Computed values

## Sb2SeTe2 (R3m)
HSE06 results
calculated bandgap energy: 0.60 eV
experimental value: Sb2SeTe2 (alloy, R-3m): band gap 0.38 eV (4.2 K, infrared transmission)

## Al1 As3 Ga3 P1(11-20) surface (#160), film thickness 6.0 Å
PBEsol results
average nearest-neighbor distance ⟨d_NN⟩: 2.406 Å
extent of the slab's atomic coordinates along the surface normal: 4.509 Å
shortest interatomic contact: 2.323 Å

## RbFeS2 (C2/c)
PET-OMat-S (machine-learned potential) results
average volume per atom: 27.3 Å3/atom

## Si1 Sn1 (#8)
PET-OMat-S (machine-learned potential) results
formation energy from the elements: 0.14 eV per atom

## Br2 F2 Li1 Sb1 (#31)
PBEsol results
average volume per atom: 20.0 Å3/atom

## B1 Ni1 Pd1 (#31)
SevenNet-0 (machine-learned potential) results
remark: without LO-TO splitting
ω_max(Γ): 559 cm^-1

## Cd2 Ni3 Sn2(110) surface (#12), film thickness 8.0 Å
PBE results
workfunction: 4.05 eV

## Al4 Cu1 Ru1 (#166), neutral Al-site vacancy (10-fold site), cell size N_atoms = 24
rVV10 results
density of states within about 0.4 eV of the Fermi energy: 0.450 states/eV per atom

## Mg5 O7 Zn2 (#12)
revPBE results
remark: doubtful: it includes the strain energy of another functional's geometry
formation energy from the elements: -2.14 eV per atom

## N2 Nb1 Ta1 (#187)
vdW-DF-cx results
density of states within about 0.4 eV of the Fermi energy: 0.088 states/eV per atom

## Mo1 W2(001) surface (#69), film thickness 13.5 Å
PET-OMAD-S (machine-learned potential) results
surface energy per unit area: 3.46 J/m²

## Al1 Ga1 O3 (#148)
SevenNet-l3i5 (machine-learned potential) results
average volume per atom: 9.4 Å3/atom

## Al1 Zr1(11-20) surface (#187), film thickness 7.7 Å
PBE results
surface energy per unit area: 1.28 J/m²

## ZrMoCN (P3m1), (11-20) surface, 9.0 Å film
LDA results
surface energy per unit area: 2.93 J/m²

## Ge1 Ru2 Si1 (#4)
PBE results
formation energy from the elements: -0.43 eV per atom

## F2 Li1 Rb1(001) surface (#15), film thickness 7.7 Å
PBE results
calculated bandgap energy: 5.12 eV

## Br1 K1 O3, (11-20)-oriented slab, ≈12 Å thick, O → Se substitution at the outermost O sites
r2SCAN results
IP: 6.11 eV

## Hf2 S4 Te2 Zr1, two-dimensional crystal
r2SCAN results
IP: 5.89 eV

## Ag1 P1 S3 (#12), neutral native P interstitial, cell size N_atoms = 30
PBE+D3 results
total magnetization of the cell: 1 μ_B
largest on-site spin moment: 0.347 μ_B

## titanium nitride, (110)-oriented slab, ≈9 Å thick, Ti → Ta substitution at the outermost Ti sites
revPBE results
calculated bandgap energy: 0.00 eV

## Pd3 Pt2(100) surface (#12), film thickness 4.0 Å
PBE results
workfunction: 5.11 eV

## Al1 H1 O2 (#36), +0.8% biaxial strain in the (010) plane
PBE+D3(BJ) results
calculated widest DOS gap near the Fermi level E_F: 5.392 eV
calculated energy gap between occupied and unoccupied states: 5.392 eV

## Cu3 Sn1 (#194), Au substituting for Cu, substituted fraction x = 1/18
PBEsol results
density of states within about 0.4 eV of the Fermi energy: 0.259 states/eV per atom

## Se4 Ta1 W1 (#187)
rev-vdW-DF2 results
lattice parameter a: 3.376 Å
lattice parameter c: 12.97 Å